Calculated properties

tetragonal BaO (barium oxide) in P4/nmm; r2SCAN+rVV10 (remark: without LO-TO splitting); highest phonon wavenumber at q = 0 (without LO–TO splitting): 314 cm^-1; vs experiment: BaO (Fm-3m): highest zone-centre phonon 146 cm⁻¹ (infrared TO mode)
trigonal TiSiC2 in P3m1; PET-MAD-S 1.6 (machine-learned potential) (remark: without LO-TO splitting); highest phonon wavenumber at q = 0 (without LO–TO splitting): 878 cm^-1
MgGeZnO3 in P3m1; MACE-MPA-0 (machine-learned potential) (remark: without LO-TO splitting); highest phonon wavenumber at q = 0 (without LO–TO splitting): 555 cm^-1
orthorhombic W2MoSi6 (tungsten molybdenum silicide) in C222; DFT (PBEsol) (remark: without LO-TO splitting); highest phonon wavenumber at q = 0 (without LO–TO splitting): 421 cm^-1
PbSe, sheet; DFT (PBE) (remark: without LO-TO splitting); highest phonon wavenumber at q = 0 (without LO–TO splitting): 168 cm^-1
monoclinic HfSSe in P2/m, -1.5% biaxial strain in the (100) plane; rev-vdW-DF2 (remark: without LO-TO splitting); highest phonon wavenumber at q = 0 (without LO–TO splitting): 314 cm^-1
Ti4NbN5 in R-3m; GFN1-xTB (tight binding) (remark: without LO-TO splitting); highest phonon wavenumber at q = 0 (without LO–TO splitting): 473 cm^-1
orthorhombic InGa2P3 (indium gallium phosphide) in Imm2, at 2 GPa; DFT (PBEsol) (remark: without LO-TO splitting); highest phonon wavenumber at q = 0 (without LO–TO splitting): 386 cm^-1
rock-salt YSe, -2.4% biaxial strain in the (001) plane; DFT (PBEsol) (remark: without LO-TO splitting); highest phonon wavenumber at q = 0 (without LO–TO splitting): 245 cm^-1
cubic InBSeF4 in F-43m; SevenNet-l3i5 (machine-learned potential) (remark: without LO-TO splitting); highest phonon wavenumber at q = 0 (without LO–TO splitting): 984 cm^-1
rhombohedral B2NP in R3m; DFT (PBEsol) (remark: without LO-TO splitting); highest phonon wavenumber at q = 0 (without LO–TO splitting): 988 cm^-1
α-BiB3O6 in C2, -2.4% uniaxial strain along [001]; r2SCAN meta-GGA (remark: without LO-TO splitting); highest phonon wavenumber at q = 0 (without LO–TO splitting): 1481 cm^-1; vs experiment: unstrained BiB3O6 (C2): highest zone-centre phonon 1484 cm⁻¹ (single crystal, 300 K, polarized infrared reflectivity)
orthorhombic Ca2Hf2SiCl5 in Immm; vdW-DF2 (remark: without LO-TO splitting); highest phonon wavenumber at q = 0 (without LO–TO splitting): 432 cm^-1
InBN2 in P3m1; DFT-LDA (remark: without LO-TO splitting); highest phonon wavenumber at q = 0 (without LO–TO splitting): 1222 cm^-1
hexagonal GaN, +2% biaxial strain in the (0001) plane; r2SCAN meta-GGA (remark: without LO-TO splitting); highest phonon wavenumber at q = 0 (without LO–TO splitting): 681 cm^-1; vs experiment: unstrained GaN (P63mc): highest zone-centre phonon 692 cm⁻¹ (300 K, inelastic x-ray scattering)
rock-salt LiBr in Fm-3m, +3.6% shear strain between [001] and [110]; DFT (PBEsol) (remark: without LO-TO splitting); highest phonon wavenumber at q = 0 (without LO–TO splitting): 180 cm^-1; vs experiment: LiBr (Fm-3m): highest zone-centre phonon 170 cm⁻¹ (film, far-infrared transmission)